Simulation summary

In3HgSr2 (P3m1) / r2SCAN / volume: 29.7 Å³ per atom
CdMg2SeS2 (Cmc21) / HSE06 / volume: 24.7 Å³ per atom
Ni12Ca2As7 (P-6) / r2SCAN / volume: 13.6 Å³ per atom
MnBa2O3 (C2/c) / r2SCAN / volume: 17.4 Å³ per atom; vs measured: MnBa2O3 (Cc): volume 17.88 Å³/atom (diffraction)
Ti3SiN (Cmcm) / revTPSS / volume: 12.9 Å³ per atom
ordered Ba0.125Sr0.875RhTeO6 (C2) / r2SCAN / volume: 14.2 Å³ per atom
Ga7RuB8F32 (P1) / r2SCAN / volume: 14.6 Å³ per atom
ZnCuMg2 (Fm-3m) / r2SCAN / volume: 16.2 Å³ per atom
Zn15Mg2Ca2 (R-3m) / r2SCAN / volume: 16.4 Å³ per atom
IrMnO4 (I41md) / r2SCANh / volume: 9.8 Å³ per atom
Mg16Ge7Si8CN32 (Cm) / r2SCANh / volume: 10.8 Å³ per atom
Ga3Ca2 (Immm) / r2SCAN / volume: 23.0 Å³ per atom
Be16Zn15PbSe32 (I-4) / HSEsol / volume: 19.7 Å³ per atom
MnCa6N5 (P63/mcm) / r2SCAN / volume: 17.0 Å³ per atom
PbTe2 (P-3m1) / vdW-DF3-opt2 / volume: 33.1 Å³ per atom
GaGdO3 (Pnma) / PBE0 / volume: 11.2 Å³ per atom
β-Nb2C / r2SCAN / volume: 14.1 Å³ per atom
BiIn2Te (R-3m) / r2SCAN / volume: 30.4 Å³ per atom
SrLa7Y24O48 (P-1) / HSE06 / volume: 15.7 Å³ per atom
MgAgSb (I-4c2) / r2SCANh / volume: 22.3 Å³ per atom; vs measured: volume 22.27 Å³/atom (diffraction)
SnPd3Ba (I4mm) / r2SCAN+rVV10 / volume: 22.2 Å³ per atom
MnMg2F6 (P-31m) / r2SCAN+U / volume: 11.5 Å³ per atom
SnRh2Ca (Fm-3m) / r2SCAN / volume: 17.5 Å³ per atom
Co6Ge2B (Amm2) / r2SCAN / volume: 10.7 Å³ per atom